- MnC₃Se (No. 164): PET-OMat, harmonic (on a structure that the potential relaxed and DFT didn't) lowest Γ-point optical phonon frequency from a machine-learned potential (negative if imaginary) 48 cm⁻¹, MLIP highest zone-center phonon frequency without the non-analytical correction 1550 cm⁻¹, lowest phonon frequency at cell-doubling wavevectors from a machine-learning potential (negative if imaginary) 23 cm⁻¹, wavenumber of the largest imaginary mode from a machine-learned force field (written as negative, 0 if absent) 0 cm⁻¹, highest phonon wavenumber calculated with a machine-learning force field 1602 cm⁻¹, average phonon frequency from a machine-learning interatomic potential 608 cm⁻¹
- ordered TlAgI₀.₅Cl₁.₅ (No. 42): r²SCAN+rVV10 V/N 26.7 Å3/atom
- BaLa₂S₄ (No. 63): r²SCAN formation energy per atom -2.48 eV/atom
- VReB₂ (No. 109): GGA-PBE formation energy per atom -0.58 eV/atom
- TlLuS₂ (No. 166): r²SCAN computed lowest direct bandgap 2.91 eV
- AlCrSe3 (P-3m1): r²SCAN+rVV10 fit to orders magnon bandwidth W from a fit to the energies of magnetic configurations 138 meV, Weiss constant from a fit to ordered spin states 534 K
- NaH₂BCO₅ (No. 2): r²SCAN+rVV10 crystal density 2.23 g/cc, decomposition energy ΔEd (compound minus competing phases) 28 meV/atom, E_coh 5.17 eV/atom
- RbCrCl₃ (No. 152), transition: Curie: r²SCAN+U fit to orders, Monte Carlo Curie temperature from energy mapping 311 K
- CuO (P42/mmc): r²SCAN crystal density 6.14 g/cc, decomposition energy ΔEd (compound minus competing phases) 9 meV/atom, E_coh 4.13 eV/atom; vs experiment: CuO (C2/c): cohesive energy 744.8 kJ/mol (standard enthalpy of atomisation at 298 K); CuO (tenorite, C2/c): density 6.509 g/cm³ (299 K, X-ray density)
- zinc phosphorus triselenide (Zn₂P₂Se₆) (No. 162): r²SCAN+rVV10 crystal density 4.84 g/cc, decomposition energy ΔEd (compound minus competing phases) -12 meV/atom, E_coh 3.05 eV/atom
- zavaritskite (bismuth oxyfluoride): r²SCAN magnetic moment 0.00 μB/atom
- thallium monosulfide (TlS) (No. 5): r²SCAN crystal density 6.66 g/cc, decomposition energy ΔEd (compound minus competing phases) 37 meV/atom, E_coh 2.82 eV/atom; vs experiment: TlS (tetragonal, I4/mcm): density 7.61 g/cm³
- BaHgO₂ (No. 194): r²SCAN formation energy per atom -1.75 eV/atom
- Co4Pt (P-3m1): r²SCAN largest atomic magnetic moment 2.01 μ_B, magnetization 1.49 T, Fermi-level spin polarization magnitude 56 %, energy by which FM order is favored over the best competing order 23 meV per magnetic atom
- La2Mg3Bi4 (P-3m1): GGA-PBE magnetic moment 0.00 μB/atom
- Hf₂O₂SeS (No. 4): GGA-PBE V/N 16.1 Å3/atom
- trigonal rubidium hexafluorogermanate: r²SCAN crystal density 4.23 g/cc, E_coh 4.19 eV/atom
- Zn₂Ni₃MnO₈ (No. 166): r²SCAN magnetic moment 0.50 μB/atom
- orthorhombic palladium diselenide: r²SCAN+rVV10 crystal density 6.69 g/cc, decomposition energy ΔEd (compound minus competing phases) 9 meV/atom, E_coh 3.60 eV/atom, Fermi-level density of states 0.04 per eV per atom; vs experiment: density 6.77 g/cm³ (distorted pyrite-type orthorhombic)
- NiFe₃O₅F (No. 33): r²SCAN+U magnetic moment 0.30 μB/atom
- ordered Mg₀.₅Cd₀.₅I₂ (No. 8): r²SCAN+rVV10 crystal density 4.17 g/cc, decomposition energy ΔEd (compound minus competing phases) 53 meV/atom, E_coh 2.41 eV/atom
- chromium(III) chloride (CrCl₃) (No. 148): GGA-PBE crystal density 2.45 g/cc, decomposition energy ΔEd (compound minus competing phases) -205 meV/atom, E_coh 3.29 eV/atom; vs experiment: CrCl3 (phase not stated): density 2.8 g/cm³, cohesive energy 3.19 eV per atom (heats of formation)
- Pb2MoO5 (C2/m): r²SCAN computed energy band gap 3.11 eV; vs experiment: band gap 4.25 eV (single crystal, optical absorption edge)
- Li₂SiAs₂ (No. 122): r²SCAN formation energy per atom -0.54 eV/atom
- CaPt(CN)₂ (No. 38), compare: mixture: RPBE volume V from the Hammer–Hansen–Nørskov functional (RPBE) 20.81 Å3/atom, E_form (GGA-RPBE) -0.363 eV/atom
- ZrH₃(BH₄) (No. 215): r²SCAN+D4 formation energy per atom 0.09 eV/atom
- Cs₄SbF (No. 88), NSP calculation: GGA-PBE crystal density 3.37 g/cc, E_coh 2.20 eV/atom, Fermi-level density of states 0.06 per eV per atom
- Ba₄Mn₃O₉ (No. 187): r²SCAN+U formation energy per atom -2.55 eV/atom
- MnCrF₆ (No. 2): r²SCAN magnetic moment 0.00 μB/atom
- Hf3ZrO8 (P1): r²SCAN K0 218 GPa
- MnPa₂O₆ (No. 71): r²SCAN+rVV10 average voltage vs. Li down to 0.05 V 0.39 V, specific capacity for lithium down to 0.05 V 525 mAh/g, volumetric change when discharged against lithium to a 0.05 V cut-off 81 %
- LiMoF₄ (No. 60): r²SCAN+U formation energy per atom -2.93 eV/atom